crystal, symmetry, system, measured, functional, remark, result
Ba2Al2O5, "P4/mmm, tetragonal", -, -, MACE-MPA-0 (machine-learned potential), -, elastic constant C44 82.15 GPa; Poisson's ratio (Hill average) 0.257
RuNiAl2, P4/mmm, -, -, PET-OMat-S (machine-learned potential), -, bulk modulus 180 GPa
Zn4SSe3, "Amm2, orthorhombic", -1.5% uniaxial strain along [010], -, DFT (PBEsol), -, mean electron mass 0.11 m_e
Mo4Mn5CrFe2, "C2/m, monoclinic", -, -, DFT (PBEsol), -, elastic Debye temperature 553.9 K
TiAl3Cu12, Fmm2, +1% uniaxial strain along [100], -, r2SCAN meta-GGA, -, volume 12.3 Å³/atom
Mn4Co3Fe, "P4/mmm, tetragonal", -, -, MEAM (force field), -, shear modulus (Hill average) 40.53 GPa; Young's modulus (Hill average) 112.7 GPa; elastic constant C11 181.8 GPa; elastic constant C12 171.7 GPa; elastic constant C13 157.5 GPa; elastic constant C33 207.4 GPa
C5H10N2O5, "C2/c, monoclinic", -, -, DFT-LDA, -, calculated band gap 4.53 eV
Cu3Pd3In2SnSb, "Pm, monoclinic", "+1.5% biaxial strain in the (001) plane, other dimensions held", -, SevenNet-0 (machine-learned potential), -, "energy relative to the unstrained cell 5.645 meV/atom; mean in-plane stress, positive in tension 3.109 GPa"
Pt2Al3, "P-3m1, trigonal", -, -, DFT (PBEsol), -, density of states within about 0.2 eV of the Fermi level 0.173 states/eV per atom
Ta2W3N5, "Amm2, orthorhombic", -, -, r2SCAN meta-GGA, -, calculated band gap 0.00 eV
C2H5NO2, P21, at 4 GPa, -, PBEsol+D3(BJ), -, calculated band gap 5.08 eV
V4Fe5Ge, P4/mmm, -, -, PET-OMat-S (machine-learned potential), -, elastic constant C44 76.20 GPa; Poisson's ratio (Hill average) 0.364; longitudinal speed of sound in a polycrystal 5.796 km/s; transverse speed of sound in a polycrystal 2.678 km/s; elastic Debye temperature 393.4 K
Bi6S2Te7, "C2/m, monoclinic", -3% biaxial strain in the (100) plane, -, r2SCAN+D3(BJ), -, calculated smallest direct gap 0.838 eV
zinc metasilicate, "Amm2, orthorhombic", -, ZnSiO3 (phase not stated): formation enthalpy = -1260 kJ/mol (298 K), SOGGA, -, energy of formation -2.19 eV/atom
Be2IrZnO6, "R-3, rhombohedral", -, -, r2SCAN meta-GGA, -, volume 9.5 Å³/atom
TaV3Pd4, "Pmm2, orthorhombic", -, -, PET-OMAD-S (machine-learned potential), doubtful, energy relative to the I4mm order -10.10 meV/atom
Ni3AgInBi, P-6m2, -, -, OFR2, -, density of states within about 0.2 eV of the Fermi level 0.576 states/eV per atom
Mg2Cd2ZnSe5, Imm2, on the lattice of Mg2Cd2ZnS5, -, DFT (PBEsol), -, calculated smallest direct gap 1.714 eV
Al2TaNbO8, "P-1, triclinic", -, -, DFT (PBEsol), -, calculated band gap 3.33 eV
C6HI2N3O6, "C2, monoclinic", -, -, rVV10, -, shear modulus (Hill average) 8.24 GPa; Young's modulus (Hill average) 21.38 GPa; Poisson's ratio (Hill average) 0.298
GST-124, -, "two-dimensional crystal, +1% uniaxial strain along a shortest lattice vector", -, DFT-LDA, doubtful: the gap is so narrow that the bands may be inverted, mean electron mass 0.09 m_e
molybdic oxide, "Cmcm, orthorhombic", +1.6% biaxial strain in the (100) plane, "MoO3 (orthorhombic alpha-MoO3, Pnma): smallest direct gap = 3.2 eV (nanostructure, diffuse reflectance spectroscopy)", ωB97X, -, calculated smallest direct gap 6.779 eV
Ni2AuSn4, "R-3m, rhombohedral", at 8 GPa, -, BLYP, -, density of states within about 0.2 eV of the Fermi level 0.348 states/eV per atom
ZrWS3Se, Pm, "+4.5% uniaxial strain along [001], other dimensions held", -, HSE06 hybrid DFT, -, density of states within about 0.2 eV of the Fermi level 0.292 states/eV per atom